Calculated properties

orthorhombic Rb3CsTeHI [Imm2]; r2SCAN+D3(BJ); computed band gap 2.52 eV
cubic Na3TeF [Pm-3m]; DFT-HSE06; mean atomic volume 20.6 Å³ per atom
Cd2SnGeP4 [I-4], +3.6% biaxial strain in the (100) plane; DD-RSH-CAM+SOC; computed band gap 0.95 eV
tetragonal Bi2OS2 [P4/nmm], +2% biaxial strain in the (001) plane; r2SCAN+D3(BJ); E(ε) − E(0) 10.06 meV per atom; mean biaxial stress (tension positive) 3.625 GPa
cubic NiPt7 [Fm-3m]; DFT (LDA); density of states within about 0.2 eV of the Fermi energy 1.763 states/eV per atom; degree of spin polarisation around E_F -24.91 %; largest local magnetic moment (spin contribution) 0.863 μ_B
tetragonal RhLa2Ca2 [P4/mmm]; DFT-PBEsol; E_f -0.25 eV per atom
Hf7Ir [I4/mmm]; DFT-r2SCAN (remark: without LO-TO splitting); highest optical phonon frequency at Γ 168 cm⁻¹
monoclinic SnAu2Cd [Pm], on the lattice of MgAu2Sn; DFT-HSE06; density of states within about 0.2 eV of the Fermi energy 0.268 states/eV per atom; average v_F 10.35 10⁵ m/s
layered hexagonal MoMgN2, -4.5% biaxial strain in the (10-10) plane; DFT-r2SCAN; mean atomic volume 9.0 Å³ per atom; vs measured: unstrained MoMgN2 (P63/mmc): volume 9.68 Å³/atom (298 K, diffraction)
MgScCu [Cmcm]; MACE-MPA-0 (machine-learned potential); G_H 26.15 GPa; Hill Young's modulus E_H 69.22 GPa; ν_H 0.324; longitudinal sound velocity v_l (polycrystalline) 5.049 km/s; v_t (polycrystal) 2.579 km/s; θ_D^el 324.1 K
Al6N5P [P31m], -2.4% biaxial strain in the (0001) plane; DFT-r2SCAN; min. optical phonon freq. at Γ (imag. as negative) 205.9 cm⁻¹; orientation-averaged phonon thermal conductivity at 300 K 97.68 W m-1 K-1; basal-plane (⊥ c) lattice thermal conductivity at T = 300 K 95.93 W m-1 K-1; c-axis component of the lattice thermal conductivity tensor at 300 K 101.2 W m-1 K-1; directionally averaged lattice thermal conductivity at 300 K without isotope scattering 97.73 W m-1 K-1
monoclinic NbAs2 [C2/m], +1.5% biaxial strain in the (001) plane; optB86b-vdW; computed band gap 0.00 eV; vs measured: unstrained NbAs2 (C2/m): band gap 0 eV (a metal, no gap)
hexagonal CuZnV4C2 [P-6m2]; PET-MAD-S 1.6 (machine-learned potential); E_f -0.38 eV per atom
rhombohedral Sc2SeP [R-3m]; MACE-MPA-0 (machine-learned potential); G_H 58.62 GPa; Hill Young's modulus E_H 141.2 GPa; c11 160.4 GPa; c12 35.95 GPa; c13 46.58 GPa; c33 138.1 GPa
tetragonal Mo10ScLa [I4/mmm]; DFT-r2SCAN; mean atomic volume 17.0 Å³ per atom
monoclinic AlGaK2O4 [P2/m]; MACE-MPA-0 (machine-learned potential); B_0 112 GPa
rhombohedral AlInMgO4 [R3m]; DFT-PBEsol; B_0 167 GPa
tetragonal AlHg2CuSe4 [I-4]; DFT-HSE06; computed band gap 0.84 eV
tetragonal SnZnCa [P4/nmm]; DFT-r2SCAN; computed band gap 0.00 eV
monoclinic BiLaNa2Te2S2 [P2/m]; DFT-HSE06 (remark: doubtful: it includes the strain energy of another functional's geometry); E_f -1.24 eV per atom
Cs3RbMg4Bi4 [I4mm]; DFT-r2SCAN; mean atomic volume 38.1 Å³ per atom
monoclinic Cu8NbTaTi2 [C2/m]; PET-OMat-S (machine-learned potential); mean atomic volume 13.6 Å³ per atom
orthorhombic ZnMg4O5 [Immm], at 8 GPa; HSE06+BSE; binding energy of the lowest zero-momentum exciton 0.544 eV; refractive index n at 589 nm with electron-hole interaction 1.848
tetragonal SnInAu [P4_2/mmc]; LDA (VWN); density of states within about 0.2 eV of the Fermi energy 0.353 states/eV per atom
tetragonal GaBP2 [P-4m2], +0.5% uniaxial strain along [001]; MN12-SX; computed minimum vertical band gap 1.498 eV
tetragonal Na2K2SeTe [P4mm]; DFT-HSE06; computed minimum vertical band gap 2.717 eV
hexagonal YGaInP3 [P6_3mc]; DFT-PBEsol; directionally averaged hole effective mass (harmonic mean) 0.300 m_e
rhombohedral BiSbAs2 [R3m], -1% uniaxial strain along [1-100]; HSE06+D3(BJ); density of states within about 0.2 eV of the Fermi energy 0.148 states/eV per atom; E(ε) − E(0) 0.738 meV per atom; tension-positive uniaxial stress -0.882 GPa
orthorhombic Cs3H2F [Immm], -0.75% biaxial strain in the (001) plane; r2SCAN+D3(BJ); computed band gap 3.13 eV
TaPd6Sn [P4/mmm]; DFT-r2SCAN; density of states within about 0.2 eV of the Fermi energy 0.442 states/eV per atom
Ag2Zn2AlGaS6 [P1]; r2SCAN+D4; directionally averaged hole effective mass (harmonic mean) 1.178 m_e
hexagonal LaSbAs [P-6m2]; DFT-PBEsol; min. optical phonon freq. at Γ (imag. as negative) 61.87 cm⁻¹